Simulation summary

| Crystal | Space group | Case | experiment | Theory | Remark | Result |
|---|---|---|---|---|---|---|
| ordered In0.75Ga0.25Se0.75S0.25 | - | sheet, biaxially strained in plane by -1.2% | - | DFT-LDA | - | calculated E_gap 1.76 eV |
| Cu3In5Sn3Sb | Amm2 | +0.8% uniaxial strain parallel to [010] | - | DFT (PBEsol) | - | largest In–ligand distance in the first coordination shell 3.520 Å; ⟨ε_⊥⟩ -0.324 % |
| ordered Mg0.5Zn0.5O | P-4m2 | at 4 gigapascals | - | SevenNet-0+D3(BJ) (machine-learned potential) | - | atomic volume 11.7 Å3/atom |
| GaAl3NSb3 | Cm | - | - | DFT (PBEsol) | - | atomic volume 23.2 Å3/atom |
| GaS | P6_3/mmc | - | GaS (hexagonal (lamellar), P63/mmc): density = 3.86 g/cm³ | PBE+D3(BJ) | - | mass per unit volume 4.736 g/cm^3; mean nearest-neighbor separation 2.619 Å; lattice constant a 3.574 Å; c 6.454 Å; shortest distance between gallium and a neighbouring atom 2.619 Å |
| GaTe | - | sheet, cell parameters taken from GaSe | - | DFT (PBE) | without LO-TO splitting | highest optical phonon frequency at Γ 295 cm^-1 |
| KLaHf2O6 | Amm2 | - | - | mBJ | - | harmonic average of the effective mass of holes over crystal directions 1.711 m0 |
| ZrWO4 | Pc | - | - | SevenNet-l3i5 (machine-learned potential) | - | atomic volume 12.0 Å3/atom |
| InAg7O4 | C2/m | biaxially strained by +2.25% in the (001) plane | - | DFT (PBEsol) | - | largest O–ligand distance in the first coordination shell 2.285 Å; ε_⊥ (normal to the (001) plane) -4.006 % |
| Ta2S5 | Pmmn | - | - | DFT (PBE) | doubtful: it relaxed to a cell whose proportions differ from the given one's by over 8% | lowest zone-centre optic mode frequency (negative when imaginary) 26.19 cm^-1 |
| ordered In0.5GaAl0.5O3 | Cm | biaxially strained by +1% in the (100) plane | - | DFT (PBE) | - | lattice constant a 12.61 Å; unit-cell parameter b 3.171 Å; c 6.021 Å; mass per unit volume 5.346 g/cm^3; mean nearest-neighbor separation 1.880 Å; minimum first-shell distance around In 2.133 Å |
| ZrWTe8 | P422 | - | - | SCAN | - | D(E) averaged from about 0.2 eV below to about 0.2 eV above E_F 0.263 states/eV per atom |
| Ge7Sn | P3m1 | -3% biaxial strain in the (0001) plane | Ge0.875Sn0.125 (alloy, diamond cubic, biaxially strained, Fd-3m): highest zone-centre phonon = 291.1 cm⁻¹ (film, 300 K, Raman spectroscopy) | SevenNet-l3i5 (machine-learned potential) | without LO-TO splitting | highest optical phonon frequency at Γ 233 cm^-1 |
| GeC | P6_3/mmc | at 2 gigapascals | - | r²SCAN+D3(BJ) | without LO-TO splitting | highest optical phonon frequency at Γ 883 cm^-1 |
| CrGe2Se3 | Immm | - | - | hybrid DFT (HSE06) | - | maximum site-projected spin moment 3.828 μ_B |
| ScBi2FeO6 | R3 | biaxially strained by -1% in the (0001) plane | - | DFT (PBE) | - | atomic volume 13.4 Å3/atom |
| ordered Hf0.5Zr0.5N | Pmmn | - | - | DFT (PBE) | doubtful | total DOS at the Fermi energy 0.301 states/eV per atom |
| orthorhombic LiMnO2 | - | - | - | hybrid DFT (HSE06) | - | total magnetic moment per atom 0.00 μ_B/atom |
| spinel Hf3N4 | - | - | - | GLLB-SC | - | average electron effective mass 0.37 m0 |
| diamond-cubic Ge | - | - | volume = 22.63 Å³/atom (298 K, diffraction) | SevenNet-l3i5 (machine-learned potential) | - | atomic volume 23.8 Å3/atom |
| W4VN5 | I4/m | - | - | DFT (PBE) | - | total magnetic moment per atom 0.22 μ_B/atom |
| Ta4PtAl11 | C222 | - | - | DFT-LDA | - | formation enthalpy -0.38 eV per atom |
| HfZr5N6 | C2/m | - | - | PET-MAD-S 1.6 (machine-learned potential) | - | G_Hill 130.8 GPa; Young's modulus E in the Hill approximation 324.8 GPa |
| La2ScYO6 | P4/mmm | - | - | DFT (PBE) | - | mass per unit volume 5.684 g/cm^3; mean nearest-neighbor separation 2.237 Å; lattice constant a 4.210 Å; c 8.369 Å; Y-site bond length averaged over the 6 nearest neighbours 2.129 Å |
| TiV3O8 | C2/m | strained +2.25% in shear between [100] and [010] | - | HSE03 | - | total magnetic moment per atom 0.25 μ_B/atom |
| Sb4GaN5 | R3m | - | - | PET-MAD-S 1.6 (machine-learned potential) | doubtful: it relaxed to a cell whose proportions differ from the given one's by over 8% | formation enthalpy 0.47 eV per atom |
| Fe2Co5 | I4/mmm | biaxially strained by -0.5% in the (001) plane | - | DFT-LDA | doubtful | lattice constant a 2.379 Å; c 23.97 Å; mass per unit volume 9.953 g/cm^3; mean nearest-neighbor separation 2.376 Å; minimum first-shell distance around Fe 2.375 Å; largest Fe–ligand distance in the first coordination shell 2.399 Å |
| stishovite (SiO2) | P42/mnm | +1.5% uniaxial strain along [110] | unstrained SiO2 (P42/mnm): volume = 7.75 Å³/atom (diffraction) | DFT (PBEsol) | - | atomic volume 8.0 Å3/atom |
| cubic double perovskite Sr2CdWO6 | Fm-3m | - | - | DFT (r2SCAN) | - | calculated E_gap 3.41 eV |
| BiNbC2 | P6_3mc | at 1 gigapascals | - | DFT-LDA | - | atomic volume 17.8 Å3/atom |
| CaPt2Al9 | P6/mmm | biaxially strained by +1% in the (0001) plane | - | DFT (PBE) | - | atomic volume 19.3 Å3/atom |
| MoNbTi2O8 | C2/m | -1% biaxial strain in the (010) plane | - | DFT (PBE) | - | D(E) averaged from about 0.4 eV below to about 0.4 eV above E_F 0.407 states/eV per atom; spin polarization near the Fermi level 23.84 %; maximum site-projected spin moment 1.243 μ_B |